Calculated properties

## Ti5Ru4Ga (#123), (110)-oriented surface, 6.5 Å thick
PET-OMat-S (machine-learned potential) results
surface energy σ: 2.16 J/m^2

## ScCoPt2 (#123)
DFT-PBEsol results
bulk modulus B0: 204 GPa

## Rb2TeO2F4 (C2/m), (110) surface, 5.2 Å film
hybrid DFT (HSE06) results
IP: 6.61 eV

## A15 Mo
r2SCAN+SOC results
mean atomic volume: 15.9 Å³/atom
measured: Mo (Im-3m): volume 15.58 Å³/atom (diffraction)

## KLa2TaO6 (#146), W-for-Ta substitution, 1 out of 4
hybrid DFT (HSE06) results
lattice parameter a: 6.080 Å
cell parameter along the c axis: 14.38 Å
⟨d⟩ from the doped site to its 6 NNs: 1.977 Å
volumetric strain based on volume per atom: -0.611 %

## ordered Hf0.75Ti0.25S1.75Se0.25 (#8), neutral vacancy on the S sublattice (site 3 of 7), periodic cell with 36 atoms
r2SCAN+D3(BJ) results
total spin moment ms of the cell: 2 Bohr magnetons
maximum atom-resolved spin moment: 0.596 Bohr magnetons

## ordered Ta0.5Nb0.5C (#160)
DFT-PBEsol results
E_f: -0.60 eV/atom

## WMoSe2Te2 (Cm), sheet, 1 layer
r2SCAN+D3(BJ) results
cleavage energy Ecl: 0.42 J/m^2